Compound, Space group, Case, Method, Remark, Result, experiment
Mg2SiTe4, I-42m, -, rVV10, -, volume 34.8 Å3/atom, -
Ga2AlPTe3, Cm, -, r²SCAN, -, volume 27.9 Å3/atom, -
Tl2AuI3Br2, P-1, -, r²SCAN, -, calculated density 6.307 g/cm3; average nearest-neighbour interatomic distance 2.855 angstrom; a-axis length 6.887 angstrom; b-axis lattice constant 7.138 angstrom; c 7.580 angstrom; mean Tl-site bond distance (CN = 8) 3.611 angstrom, -
GeBi2Se2Te2, R-3m, -, WC, -, mean density of states in a window of roughly ±0.2 eV centred on E_F 0.418 states/eV per atom, -
C10H22MnN4O16P4, P-1, at 5 GPa, HSEsol, doubtful, effective mass of electrons 6.28 mₑ, -
Hg2Ge2As3P, C2, -, TASK, -, calculated bandgap energy 0.00 eV, -
NbRbCsCl4Br2, I-4m2, -3% uniaxial strain along [001], LDA, -, mean density of states in a window of roughly ±0.2 eV centred on E_F 1.151 states/eV per atom, -
SrK2Sb2O7, I4/mmm, -, GGA-PBEsol, -, single-crystal elastic constant C13 43.10 GPa; single-crystal elastic constant C33 135.6 GPa; single-crystal elastic constant C44 32.17 GPa; Voigt-Reuss-Hill Poisson ratio ν_VRH 0.258; longitudinal sound speed in the polycrystalline material 5.750 km s⁻¹; polycrystalline shear wave velocity 3.285 km s⁻¹, -
SnIrBaO6, P312, -, GGA-PBEsol, -, magnetization M 0.30 μB per atom, -
tantalum monophosphide, I41md, +3% biaxial strain in the (100) plane, GGA-PBEsol, -, total energy per atom referenced to zero strain 27.81 meV atom⁻¹; average of the two in-plane principal stresses (tension taken as positive) 9.644 GPa, -
LaY2B6, R-3m, -, HSE, -, calculated bandgap energy 0.00 eV, -
carborundum, P3m1, -, r²SCAN, -, volume 10.3 Å3/atom, SiC (R3m): volume 10.33 Å³/atom (diffraction)